Simulation summary

compound, space group, functional, remark, result, lab value
Fd-3m Si(110) on I41/amd SrCu2O2(100), -, r2SCAN+rVV10, -, work per unit area to separate the interface into two free surfaces 1.45 J m-2; closest atomic contact across the interface 1.70 Å; interfacial dipole 1.88 eV, -
Ag(111) on Sn-ended SrSnO3(010) (orthorhombic perovskite structure), -, r2SCAN+rVV10, -, interface spacing 2.20 Å, -
tetragonal Ba2Nb5O9, #123, r2SCAN, -, net magnetic moment μ 0.00 μ_B/atom, -
"P63/mmc Zr3Al3C5(0001) on Cmc21 SrBi2Ta2O9(100), fit 2", -, r2SCAN+rVV10, this method failed a lab check: work of separation, work per unit area to separate the interface into two free surfaces 3.31 J m-2, -
F-43m TiPtGe(110)/Pnma Ca2Ge(011) interface, -, r2SCAN+rVV10 with HSE06 band edges, -, VBO (TiPtGe − Ca2Ge) -0.410 eV; CBO (TiPtGe − Ca2Ge) 0.400 eV, -
P4/nmm BaHI(001)/Pnma ScAlO3(100) interface, -, r2SCAN+rVV10 with HSE06 band edges, -, VBO (BaHI − ScAlO3) 2.38 eV; CBO (BaHI − ScAlO3) -0.666 eV, -
Pnma MoO3(100) with a Fm-3m Al(110) overlayer, -, r2SCAN+rVV10 with HSE06 band edges, this method failed a lab check: a barrier's change between two metals on one substrate, electron Schottky barrier 0.158 eV; hole Schottky barrier 3.05 eV, -
Pbca ZnSb(100)/I-42d SiO2(001) interface, -, r2SCAN+rVV10 with HSE06 band edges, -, VBO (ZnSb − SiO2) 4.73 eV; CBO (ZnSb − SiO2) -2.43 eV, -
R-3 CaPtF6(01-12)/F-43m CdTe(110) interface, -, r2SCAN+rVV10 with HSE06 band edges, -, VBO (CaPtF6 − CdTe) -3.72 eV; CBO (CaPtF6 − CdTe) -0.365 eV, -
"Pnma BaCu2Se2(101) with a P6_3/mmc CrSb(0001) overlayer, coincidence cell 2", -, r2SCAN+rVV10 with HSE06 band edges, this method failed a lab check: a barrier's change between two metals on one substrate, electron Schottky barrier 0.687 eV; hole Schottky barrier 1.00 eV, -
R-3 Pd20Te7(01-12) on P-4m2 HgCdTe2(100) [zincblende (110)], -, r2SCAN+rVV10, this method failed a lab check: work of separation, work per unit area to separate the interface into two free surfaces 1.22 J m-2, -
Mn3FeGe2, Amm2, r2SCAN, -, largest local moment 3.61 μB; saturation magnetization 0.00 T; absolute spin polarisation at the Fermi level 0.00 %; energy gain of the FM state over the most stable alternative spin configuration -30 meV per magnetic atom, -
C2/m As2Te3(001)/Pna2_1 ZnGeN2(010) interface, -, r2SCAN+rVV10 with HSE06 band edges, -, VBO (As2Te3 − ZnGeN2) 1.39 eV; CBO (As2Te3 − ZnGeN2) -1.21 eV, -
P4/mmm MnGa(001) on I4/mmm In(101), -, r2SCAN+rVV10, -, work per unit area to separate the interface into two free surfaces 2.28 J m-2; closest atomic contact across the interface 2.74 Å, -
Mn4FeGe3, P-31m, r2SCAN, -, net magnetic moment μ 1.88 μ_B/atom, "Mn0.8Fe0.2Ge0.6 (alloy, P63/mcm): saturation moment per atom = 1.312 μB (Sucksmith balance)"
"P6/mmm YSi2(10-10) on Fddd Ag2SO4(111), coincidence cell 2", -, r2SCAN+rVV10, -, closest atomic contact across the interface 1.69 Å; interfacial dipole -0.233 eV, -
P6_3/mmc Ti(0001) on Fm-3m SrO(100), -, r2SCAN+rVV10, this method failed a lab check: work of separation, work per unit area to separate the interface into two free surfaces 1.43 J m-2, -
"Fm-3m Ir(100) on I4/mmm Ba2ZnN2(001), coincidence cell 2", -, r2SCAN+rVV10, this method failed a lab check: work of separation, work per unit area to separate the interface into two free surfaces 1.46 J m-2, -
"Fm-3m SrF2(110) on Pm-3m SrTiO3(110), fit 3", -, r2SCAN+rVV10, -, work per unit area to separate the interface into two free surfaces 0.852 J m-2; closest atomic contact across the interface 2.04 Å; interfacial dipole -1.98 eV, -
"R-3m RbLaS2(10-14) on F-43m ZrCoBi(100), fit 2", -, r2SCAN+rVV10, -, work per unit area to separate the interface into two free surfaces 1.50 J m-2; closest atomic contact across the interface 2.39 Å; interfacial dipole -1.43 eV, -
"β-(Al0.625Ga0.375)2O3–β-Al0.25In0.25Ga1.5O3 heterointerface, coherently strained to (010)-oriented β-Ga2O3", -, a dielectric-dependent hybrid + spin-orbit coupling, this method failed a lab check: barrier for holes, VBO (β-(Al0.625Ga0.375)2O3 − β-Al0.25In0.25Ga1.5O3) -0.0544 eV, -
Fm-3m HoN(100) on R-3m BaSiF6(11-20), -, r2SCAN+rVV10, -, work per unit area to separate the interface into two free surfaces 0.611 J m-2; closest atomic contact across the interface 2.42 Å; interfacial dipole -0.0840 eV, -
Fm-3m Rh(110) on Pnnm NiSb2(110), -, r2SCAN+rVV10, -, work per unit area to separate the interface into two free surfaces 4.11 J m-2; closest atomic contact across the interface 2.64 Å; work function of Rh minus that of NiSb2 -0.162 eV, -
F-43m ZnSe(100) on Cmcm Sr3Sn2O7(100), -, r2SCAN+rVV10, -, work per unit area to separate the interface into two free surfaces 0.998 J m-2; closest atomic contact across the interface 1.93 Å; interfacial dipole 2.40 eV, -